DFT results

Within r2SCAN, Co2ScB2 (space group I4/mmm) is found to have a volume of 10.1 Å³ per atom.
RbC4O3N2H4Cl (space group P21/c) was studied in r2SCAN, where its ΔH_f equals -0.80 eV per atom.
Interstitial Co in Gd2ZrO5 (space group Cmcm) was studied in r2SCAN, where its binding energy (BE) of one additional Co atom equals -2.76 eV, its effective volume of one added cobalt atom equals 3.7 Å³ and its difference in total cell magnetic moment (with minus without one interstitial Co atom) equals 1 Bohr magnetons.
Within r2SCAN, ZnTiN2 (zinc titanium nitride) (space group P63/mmc) is found to have a ΔH_f of -0.76 eV per atom.
Within the study of doping limits (r2SCAN+rVV10, against HSE06's band edges), Mo2TeSe3 (space group P3m1) is found to have an n-type doping limit below the conduction band minimum of -0.97 eV and a p-type Fermi-level pinning energy above the valence-band maximum of -1.10 eV.
Within r2SCAN, InCu2BS4 (space group I-42m) is found to have a ΔH_f of -0.52 eV per atom.
CuPm6S5 (space group C2/m) was studied in r2SCAN, where its volume equals 23.5 Å³ per atom.
the (0001) ilmenite-type cadmium titanate surface was studied in the study of adsorption in HSE06 (starting from r2SCAN's structures), where its adsorption energy E_ads of OH calculated with the HSE06 hybrid functional equals 2.26 eV.
PbZr3C (space group Pm-3m) was studied in r2SCAN, where its ΔH_f equals -0.50 eV per atom.
Within RPBE, Y2Cu2Pb (space group Cmmm) (remark: −2.21 eV and −2.06 eV on other faces) is found to have a RPBE adsorption energy of O of -1.94 eV.
Within r2SCAN+rVV10, CeInSb2 (space group C2221) (remark: the magnetic order is undecided) is found to have a maximum atomic magnetic moment μ_max of 0.95 Bohr magnetons, a J_s of 0.10 T, a magnitude of the spin polarization at the Fermi level of 50 % and a FM stabilisation energy against the most favourable competing order of 0.0 meV per magnetic atom.
Mg2BaO3 (space group Immm) was studied in r2SCAN, where its K_0 equals 117 GPa.
Sn3CuCa (space group Cmmm) was studied in r2SCAN, where its total magnetic moment per atom equals 0.00 Bohr magnetons per atom.
chalcostibite-type copper antimony diselenide was studied in r2SCAN, where its total magnetic moment per atom equals 0.00 Bohr magnetons per atom.
Within r2SCAN+rVV10, KPb15Se16 (space group Im-3m) is found to have a G of 24 GPa and an elastic modulus (E) of 63 GPa.
Within r2SCAN, the (110) La3PbI3 surface (space group I4132) is found to have an electron work function of 2.90 eV.
Within r2SCAN, In2Ir2Mg3 (space group P63/mmc) is found to have a ΔH_f of -0.39 eV per atom.
Within band alignment (HSE06, as a correction to r2SCAN+rVV10), the (110) surface of AgCd2AlTe4 (space group I-42m) is found to have a barrier height min(Φ_e, Φ_h) from GaAs at the HSE06 level of -0.07 eV, a HSE06 valence band offset (hole barrier) from GaAs at the most stable surface of 0.45 eV and a HSE06 conduction band offset relative to GaAs for the most stable surface of -0.07 eV.
Fe47AlGe16 (space group I4/mmm) was studied in r2SCAN, where its mass density equals 8.02 g/cc, its decomposition energy ΔE_d (compound minus competing phases) equals 9 meV atom⁻¹, its atomisation energy per atom equals 4.52 eV per atom and its DOS at the Fermi level equals 0.40 per eV per atom.
Experiment gives AuPS4 (P-1) a volume of 26.50 Å³/atom (diffraction). AuPS4 (space group P-1) was studied in r2SCAN+rVV10, where its volume equals 25.5 Å³ per atom.
ZrSrN2 (space group R-3m) was studied in r2SCAN, where its E_form of the lowest-energy stoichiometric antisite pair equals 2.07 eV.
the (001) Ga2Ni9Mn surface (space group P4/mmm) was studied in r2SCAN, where its E_surf equals 2.11 J/m2.
Sn2Zn2La3 (space group Immm) was studied in PBEsol, where its total magnetic moment per atom equals 0.00 Bohr magnetons per atom.
the (001) In5AuTe8 surface (space group P-42m) was studied in r2SCAN+rVV10, where its E_surf equals 0.19 J/m2.
half-Heusler SnPtTi was studied in r2SCAN+rVV10, where its G equals 64 GPa and its elastic modulus (E) equals 169 GPa.
Within HSE06 with spin-orbit coupling where it matters, at 300 K, GaZnPS (space group Pmm2) is found to have a HSE06 hole DOS mass of 0.96 mₑ.
Within G0W0@r2SCAN, Al3Ba3N5 (space group P-1) is found to have a calculated G0W0 band gap of 3.04 eV.
Within r2SCAN, Al5Pd2Zr (space group I4/mmm) is found to have a G of 84 GPa and an elastic modulus (E) of 206 GPa.
Within r2SCAN+rVV10, AlSc3O6 (space group R-3) is found to have an elongation of the crystal's equilibrium form of 1, a flatness of the Wulff construction of 1.01, an area-averaged γ of the equilibrium crystal shape (ECS) of 1.767 J/m2, a formation energy E_f of 5 nm NPs of -3.625 eV per atom and a sphericity of the equilibrium crystal shape of 0.94.
Within r2SCAN+U+rVV10, the (011) VCu2O5 surface (space group P21/c) is found to have an E_surf of 0.57 J/m2.
orthorhombic BeSiN2 (space group Pna21) was studied in DD-r2SCANH, where its calculated band gap equals 7.54 eV.
VTa2Se6 (space group C2/m) was studied in r2SCAN+rVV10, where its maximum atomic magnetic moment μ_max equals 1.94 Bohr magnetons, its J_s equals 0.00 T, its magnitude of the spin polarization at the Fermi level equals 0.00 % and its FM stabilisation energy against the most favourable competing order equals -98 meV per magnetic atom.